DFT results

Compound; Symmetry; Case; experimental value; Theory; Result
NaBaBi; P-62m; -; -; AMSET without the carriers' screening of phonons (r2SCAN's bands fitted to HSE06's, with spin-orbit coupling); "μ_p at room temperature from AMSET 73 cm²/Vs; maximum p-type power factor at room temperature from AMSET 2.1 μW/(cm K²); Seebeck coefficient calculated with AMSET at room temperature and a hole concentration of 10¹⁹ cm⁻³ 164 uV/K; figure of merit zT at room temperature and optimal hole doping, using an assumed value of κ_l 0.06; hole drift mobility along the second-best axis at room temperature from AMSET 30 cm²/Vs; polar optical phonon scattering rate of holes in the pure crystal at room temperature 79.6 per ps"
NaSn3P3; Pmc21, no. 26; temperature: 300, bands: hse06, carriers: holes, doping: 19; -; AMSET without the carriers' screening of phonons (r2SCAN's bands fitted to HSE06's, with spin-orbit coupling); "μ_p at room temperature from AMSET 39 cm²/Vs; hole drift mobility along the second-best axis at room temperature from AMSET 49 cm²/Vs; relative contribution of polar optical phonons to hole scattering in the pure crystal at room temperature 87 %; polar optical phonon scattering rate of holes in the pure crystal at room temperature 49.2 per ps; hole mobility at p = 10¹⁹ cm⁻³ and 300 K (AMSET) 26 cm²/Vs; AMSET electrical conductivity at room temperature for a hole concentration of 10¹⁹ cm⁻³ 41 S/cm"
chalcopyrite silver indium telluride; -; -; hole mobility = 5.83 cm²/(V s) (polycrystal, 96% dense, 5.2e+16 carriers per cm³, 295 K, Hall mobility, Hall effect); AMSET without the carriers' screening of phonons (r2SCAN's bands fitted to HSE06's, with spin-orbit coupling); "μ_p at room temperature from AMSET 110 cm²/Vs; maximum p-type power factor at room temperature from AMSET 9.2 μW/(cm K²); Seebeck coefficient calculated with AMSET at room temperature and a hole concentration of 10¹⁹ cm⁻³ 250 uV/K; figure of merit zT at room temperature and optimal hole doping, using an assumed value of κ_l 0.22; hole drift mobility along the second-best axis at room temperature from AMSET 97 cm²/Vs; polar optical phonon scattering rate of holes in the pure crystal at room temperature 32.0 per ps"
OsInGa2; P-421m, no. 113; temperature: 300, bands: hse06, carriers: holes, doping: 19; -; AMSET without the carriers' screening of phonons (r2SCAN's bands fitted to HSE06's, with spin-orbit coupling); "μ_p at room temperature from AMSET 89 cm²/Vs; hole drift mobility along the second-best axis at room temperature from AMSET 69 cm²/Vs; relative contribution of polar optical phonons to hole scattering in the pure crystal at room temperature 99 %; polar optical phonon scattering rate of holes in the pure crystal at room temperature 32.4 per ps; hole mobility at p = 10¹⁹ cm⁻³ and 300 K (AMSET) 70 cm²/Vs; AMSET electrical conductivity at room temperature for a hole concentration of 10¹⁹ cm⁻³ 112 S/cm"
Ag3CuSi2Te6; P1, no. 1; -; -; AMSET without the carriers' screening of phonons (r2SCAN's bands fitted to HSE06's, with spin-orbit coupling); "μ_p at room temperature from AMSET 285 cm²/Vs; maximum p-type power factor at room temperature from AMSET 10.9 μW/(cm K²); Seebeck coefficient calculated with AMSET at room temperature and a hole concentration of 10¹⁹ cm⁻³ 223 uV/K; figure of merit zT at room temperature and optimal hole doping, using an assumed value of κ_l 0.27; hole drift mobility along the second-best axis at room temperature from AMSET 106 cm²/Vs; polar optical phonon scattering rate of holes in the pure crystal at room temperature 15.4 per ps"
CaAl2Si2-type BaMg2As2; -; temperature: 300, bands: hse06, carriers: holes, doping: 19; -; AMSET without the carriers' screening of phonons (r2SCAN's bands fitted to HSE06's, with spin-orbit coupling); "μ_p at room temperature from AMSET 33 cm²/Vs; hole drift mobility along the second-best axis at room temperature from AMSET 38 cm²/Vs; relative contribution of polar optical phonons to hole scattering in the pure crystal at room temperature 98 %; polar optical phonon scattering rate of holes in the pure crystal at room temperature 86.7 per ps; hole mobility at p = 10¹⁹ cm⁻³ and 300 K (AMSET) 25 cm²/Vs; AMSET electrical conductivity at room temperature for a hole concentration of 10¹⁹ cm⁻³ 41 S/cm"
Te4S; P3221, no. 154; temperature: 300, bands: hse06, carriers: holes, doping: 19; -; AMSET without the carriers' screening of phonons (r2SCAN's bands fitted to HSE06's, with spin-orbit coupling); "μ_p at room temperature from AMSET 108 cm²/Vs; hole drift mobility along the second-best axis at room temperature from AMSET 109 cm²/Vs; relative contribution of polar optical phonons to hole scattering in the pure crystal at room temperature 78 %; polar optical phonon scattering rate of holes in the pure crystal at room temperature 25.9 per ps; hole mobility at p = 10¹⁹ cm⁻³ and 300 K (AMSET) 81 cm²/Vs; AMSET electrical conductivity at room temperature for a hole concentration of 10¹⁹ cm⁻³ 130 S/cm"
half-Heusler titanium cobalt antimonide; F-43m, no. 216; -; -; AMSET without the carriers' screening of phonons (r2SCAN's bands fitted to HSE06's, with spin-orbit coupling); "μ_p at room temperature from AMSET 43 cm²/Vs; maximum p-type power factor at room temperature from AMSET 32.7 μW/(cm K²); Seebeck coefficient calculated with AMSET at room temperature and a hole concentration of 10¹⁹ cm⁻³ 420 uV/K; figure of merit zT at room temperature and optimal hole doping, using an assumed value of κ_l 0.60; hole drift mobility along the second-best axis at room temperature from AMSET 43 cm²/Vs; polar optical phonon scattering rate of holes in the pure crystal at room temperature 26.6 per ps"